Computed values

As measured, Hf1 Si1 (Pnma) has a volume of 16.97 Å³/atom (diffraction).
Task: estimate the r2SCAN result for orthorhombic Hf1 Si1 (Cmcm).
Answer: volume 16.9 Å³/atom

Q: What does r2SCAN give for monoclinic S1 Sc2 Se2 (C2/m)?
A: The shear modulus is 38 GPa and the Young's modulus is 94 GPa.

Q: What does HSE06+D3 give for monoclinic Bi4 O4 Se3 (Cm)?
A: The calculated least direct gap is 1.63 eV and the density is 9.15 g/cm³.

Q: What does Meep, on r2SCAN give for monoclinic Ca2 Ga1 Pd2 (C2/c)?
A: The wire-grid extinction ratio at 193 nm is 7.2 dB and the wire-grid transmittance at 193 nm is 20 %.

Task: estimate the r2SCAN result for tetragonal Au1 Mn1 Pt2 (P4/mmm).
Answer: shear modulus 69 GPa and Young's modulus 184 GPa

Task: estimate the vdW-DF3-opt2 result for Sc3AsTe2 (C2/m).
Answer: volume 23.3 Å³/atom

Q: What does r2SCAN give for a tetragonal Al4 Co2 Mn1(0 0 1) slab (I4/mmm)?
A: The work function is 3.32 eV.

Task: estimate the r2SCAN result for a rhombohedral Cr3 N2(20-25) slab (R-3c).
Answer: surface energy 1.77 J/m2

Task: estimate the r2SCAN result for KLaTiNbO6 (F-43m).
Answer: volume 12.5 Å³/atom

Experiment gives ZrO2 (monoclinic, P21/c) a mean surface energy of 3.4 J/m² (surface enthalpy, anhydrous surface, averaged over facets, calorimetry on nanoparticles).
Task: estimate the r2SCAN+rVV10 result for a m-ZrO<sub>2</sub>(1 1 -1) slab.
Answer: surface energy 1.37 J/m2

Task: estimate the phonons alone in r2SCAN, at 300 K result for monoclinic C3 Nb2 Ti2 (C2/m).
Answer: mean free path of electrons at 300 K in r2SCAN 7.7 nm

Task: estimate the r2SCAN result for cubic Mg3 Sn1 Y4 (Im-3m).
Answer: density 4.23 g/cm³, energy above competing phases 42 meV/atom, cohesive energy 3.43 eV/atom and states at Fermi level 0.71 per eV per atom

Task: estimate the AMSET without the carriers' screening of phonons (r2SCAN's bands fitted to HSE06's, with spin-orbit coupling) result for TlSnSe3 (P-1).
Answer: mobility of holes at 900 K by AMSET 1 cm²/(V s), peak power factor with holes at 900 K by AMSET 3.2 μW/(cm K²), Seebeck coefficient with 10¹⁹ holes per cm³ at 900 K by AMSET 525 μV/K, peak figure of merit with holes at 900 K for an assumed lattice 0.25, mobility of holes at 900 K by AMSET along the second-best axis 1 cm²/(V s) and rate at which polar phonons scatter holes in the pure crystal at 900 K 742.4 per ps

Q: What does r2SCAN+rVV10 give for tetragonal Ag2 Cu1 Sb1 Te4 (I-42m)?
A: The width of the hyperbolic range of photon energy is 0.00 eV, the chroma C* is 6, the lightness L* is 63.9, the redness a* is -5, the yellowness b* is 0.0 and the least plasma energy over polarisations is 1.70 eV.

Task: estimate the r2SCAN result for an orthorhombic B3 Cr2(1 7 0) slab (Cmcm).
Answer: work function 4.91 eV

Q: What does phonons alone in r2SCAN, at 300 K give for orthorhombic Ca1 Ge2 Li1 Ni2 (Pmn2<sub>1</sub>)?
A: The mean free path of electrons at 300 K in r2SCAN is 9.5 nm.

Q: What does Boltzmann equation in the hybrid HSE06 give for orthorhombic In1 Mg2 N4 P1 (Pmn2<sub>1</sub>) (temperature: 300)?
A: The mean lattice thermal conductivity at 300 K by the Boltzmann equation in HSE06 is 31.03 W/(m K), the lattice thermal conductivity in its worst direction at 300 K by the Boltzmann equation in HSE06 is 25.86 W/(m K), the ratio of the best direction's lattice thermal conductivity to the worst's at 300 K by the Boltzmann equation in HSE06 is 1.34, the mean width of the phonons, as a share of their frequency, at 300 K by the Boltzmann equation in HSE06 is 0.57 % and the share of the lattice thermal conductivity that is tunnelling between modes at 300 K by the Boltzmann equation in HSE06 is 0.57 %.

Task: estimate the r2SCAN result for Sc11Ni4Al9 (Cmmm).
Answer: ratio of the second-greatest to the greatest of the three principal plasma energies 0.49, share of sunlight that a flat surface absorbs 43 %, transmittance of daylight through a film 10 nm thick 23 %, plasmonic quality −ε1/ε2 at 633 nm 0.02, reflectance at 633 nm 55 % and contrast of the reflectance between polarisations at 633 nm 3 points

Task: estimate the r2SCAN result for monoclinic Hf1 S6 Zr3 (C2/m).
Answer: density 5.28 g/cm³, energy above competing phases 5 meV/atom, cohesive energy 5.95 eV/atom and states at Fermi level 0.45 per eV per atom

Q: What does r2SCAN give for rhombohedral C6 Ca1 (R-3m)?
A: The formation energy is -0.07 eV/atom.

Q: What does r2SCAN+U give for cubic Co3 Cu3 O12 Te2 (I2<sub>1</sub>3)?
A: The density is 6.14 g/cm³ and the energy above competing phases is 4 meV/atom.

Q: What does r2SCAN, of the electrons alone, at long wavelengths give for orthorhombic Ga1 La3 O6 (Cmc2<sub>1</sub>)?
A: The birefringence is 0.023 and the refractive index is 2.008.

Task: estimate the isotropic Eliashberg theory in r2SCAN result for orthorhombic As1 C4 Ti6 (Cmcm).
Answer: superconducting temperature by isotropic Eliashberg theory 0.0 K

Task: estimate the r2SCAN with the gap of HSE06, with independent particles result for monoclinic Al1 N3 Si1 Sr1 (Cc).
Answer: highest principal refractive index at 450 nm 2.20

Q: What does r2SCAN give for tetragonal Er1 Ni4 P2 (P4<sub>2</sub>/mnm)?
A: The phonon-limited resistivity at 300 K along the best direction is 36.25 μΩ cm.

Q: What does r2SCAN give for Ni2CuB (Cmcm)?
A: The density is 8.45 g/cm³, the energy above competing phases is 85 meV/atom, the cohesive energy is 4.98 eV/atom and the states at Fermi level is 0.48 per eV per atom.

Task: estimate the r2SCAN+rVV10 result for a rhombohedral Be1 K4 P2(10-17) slab (R-3m).
Answer: surface energy 0.37 J/m2

Q: What does r2SCAN give for monoclinic Al1 In1 Te3 (Cc)?
A: The electronic permittivity by r2SCAN is 8.19.

Task: estimate the HSE06 result for monoclinic S1 Si1 Te1 (P2<sub>1</sub>/c).
Answer: magnetic moment 0.00 μB/atom

Q: What does r2SCAN give for rhombohedral S4 Sn3 Sr1 (R-3m)?
A: The electronic permittivity by r2SCAN is 12.80.

Q: What does HSE06 give for monoclinic Li1 O4 Si1 Y1 (P2<sub>1</sub>/c)?
A: The static dielectric constant is 8.5.

Q: What does r2SCAN+U+rVV10 give for rhombohedral Cl1 Cu1 O2 Sr2 (R-3m)?
A: The formation energy is -2.42 eV/atom.